DFT results

We ran GGA-PBEsol on orthorhombic TaTiCo₆ (Pmm2, #25) (biaxial ε_∥ = -1%, (001) plane) and found that its longest Ti–X distance (X = first-shell neighbor) is 2.641 Å and its strain perpendicular to the (001) plane is 1.013 %.

When ScSeCl7 (P1) is calculated with rev-vdW-DF2 (remark: doubtful), the direction-averaged hole mass m_h (harmonic mean) is 6.773 m₀.

When tetragonal CuAl₃P₂S₂ (P4̄m2, #115) is calculated with GGA-PBEsol (remark: doubtful), the relative permittivity ε_r (electronic contribution, averaged over directions) is 7.622 and the n_avg (long-wavelength limit, mean over directions) is 2.761.

When monoclinic LaYRu₂CSi₂ (Cm, #8) is calculated with r²SCAN, the E_form is -0.8 eV per atom.

We ran TASK on orthorhombic RbKLi₂Cd₂Te₄ (C222, #21) and found that its direction-averaged hole mass m_h (harmonic mean) is 0.566 m₀.

We ran rVV10 on cubic RuPtCuAl (F4̄3m, #216) and found that its average band velocity magnitude at E_F is 2.580 10⁵ m/s.

When orthorhombic PbPtO₃ (Cmcm, #63) is calculated with SCAN+rVV10, the calculated lowest direct bandgap is 0.996 eV.

We ran r²SCAN on HgCd6Se5Te2 (R3m) and found that its E_form is -0.6 eV per atom.

When rhombohedral Ca₂Ir₃Si (R3̄m, #166) is calculated with GGA-PBEsol, the volume per atom is 17 Å3/atom.

When triclinic Ag₃Ga₂FeSeS₅ (P1, #1) is calculated with PET-OMat-S (machine-learned potential), the E_form is -0.4 eV per atom.

We ran rVV10 on triclinic C₆H₁₆Al₂Cl₄N₂ (P1̄, #2) (ε_[010] = +1%, uniaxial) and found that its volume per atom is 11 Å3/atom.

We ran HSE12s on tetragonal Ir₅GaAl₄ (P4/mmm, #123) and found that its calculated E_g is 0.0 eV.

We ran HSE on ZnSnCl6 (P-3) and found that its volumetric mass density is 3.122 g/cm3, its average distance from each atom to its closest neighbor is 2.415 Å, its unit cell dimension a is 6.277 Å and its c-axis length is 18.56 Å.

We ran rVV10 on orthorhombic C₈H₆Br₂N₂ (Pca2₁, #29) and found that its volume per atom is 12 Å3/atom.

We ran GGA-PBEsol on NaAuC2 (P4/mmm) (-1% biaxial strain in the (001) plane) and found that its strain energy is 0.738 meV/atom and its average in-plane normal stress (+ tensile, − compressive) is -0.575 GPa.

We ran vdW-DF2 on orthorhombic MnFeCo₂Ni (Fmm2, #42) and found that its average DOS within approximately ±0.2 eV of the Fermi level is 1.535 states/eV per atom, its spin polarisation near the Fermi level is -19.63 % and its largest on-site spin moment is 2.061 Bohr magnetons.

When tetragonal Co₃Ni₅ (P4/mmm, #123) (at the lattice parameters of Co₃Cu₅) is calculated with PBEsol+SOC, the calculated E_g is 0.0 eV.

When tetragonal SnZnSe₂ (I4̄2d, #122) is calculated with WC, the volume per atom is 25 Å3/atom.

When tetragonal CdHgSe₂ (P4̄m2, #115) is calculated with PBEsol+D3(BJ), the G_Hill is 11.71 GPa, the Hill-averaged Young's modulus is 33.12 GPa, the C11 is 88.83 GPa, the C12 is 46.91 GPa, the C13 is 60.11 GPa and the C33 is 70.51 GPa.

We ran rVV10 on orthorhombic C₁₄H₉I (Pnma, #62) and found that its volume per atom is 11 Å3/atom. Measurements on it find a volume of 11.48 Å³/atom (293 K, diffraction).

When tetragonal CaMoO₄ (I4₁/a, #88) (at 16 GPa) is calculated with LDA, the calculated lowest direct bandgap is 3.377 eV. When CaMoO4 (tetragonal scheelite, I41/a) at ambient pressure is measured, the band gap is 3.79 eV (powder, UV-vis diffuse reflectance).

We ran HSE on tetragonal Mn₄FeIr₃ (I4/mmm, #139) (remark: doubtful) and found that its volume per atom is 15 Å3/atom.

We ran r²SCAN on Sc2SnSe (Cmcm) and found that its E_form is -1.2 eV per atom.

We ran GGA-PBEsol on La2TiZnAs2O2 (P-4m2) and found that its C33 is 111.0 GPa, its C44 is 36.85 GPa, its Poisson's ratio (Voigt–Reuss–Hill average) is 0.275, its v_L (polycrystal) is 4.734 km s⁻¹, its transverse elastic wave velocity in the polycrystal is 2.637 km s⁻¹ and its θ_D from elastic constants is 330.0 K.

When monoclinic Fe₉Ge (C2/m, #12) (+2.4% [001] uniaxial strain, lateral dimensions fixed) is calculated with r²SCAN, the net magnetic moment μ is 2.3 μB per atom.

We ran PET-MAD-S 1.6 (machine-learned potential) on In3Ga3P5As (P3m1) and found that its minimum optical phonon frequency ω_min at the Γ point (imaginary modes negative) is 36.85 1/cm.

When cubic Cu₃Mg (Pm3̄m, #221) is calculated with r2SCAN-L, the volume per atom is 13 Å3/atom.

We ran SCAN+rVV10 on orthorhombic Ta₅Mn (Cmmm, #65) (biaxial ε_∥ = -4.5%, (001) plane) and found that its calculated E_g is 0.0 eV.

We ran GLLB-SC on KAuCdS2 (P2/c) (+1% uniaxial strain along [100]) and found that its calculated lowest direct bandgap is 4.225 eV.

We ran MACE-MPA-0 (machine-learned potential) on hexagonal PtAg₄In (P6̄m2, #187) and found that its compression modulus is 91 GPa.

When orthorhombic BeHgZnS₃ (Imm2, #44) is calculated with GGA-PBEsol, the calculated E_g is 1.3 eV.

When hexagonal Y₆FeSb₂ (P6̄2m, #189) is calculated with HSE, the calculated E_g is 0.0 eV.